Q: What does GGA-PBEsol give for WPO5 (Pnma, No. 62)?
A: The lattice constant a is 11.23 Å, the lattice constant b is 5.324 Å, the lattice constant c is 6.642 Å, the density is 4.933 g/cm³ and the mean distance to the nearest neighbour is 1.624 Å.
Experiment gives it a = 11.188, b = 5.228, c = 6.558 Å (single crystal, single-crystal X-ray diffraction at room temperature, on the paper's own axes).

Q: What does GGA-PBE give for cadmium tin arsenide (P-4m2, No. 115)?
A: The volume is 29.3 Å³ per atom.

Task: estimate the PET-OMat-S (machine-learned potential) result for TiHf2NbO8 (C2/m, No. 12).
Answer: volume 12.1 Å³ per atom

Task: estimate the GGA-PBE result for BaAl2ZrO6 (P4/mmm, No. 123).
Answer: volume 10.7 Å³ per atom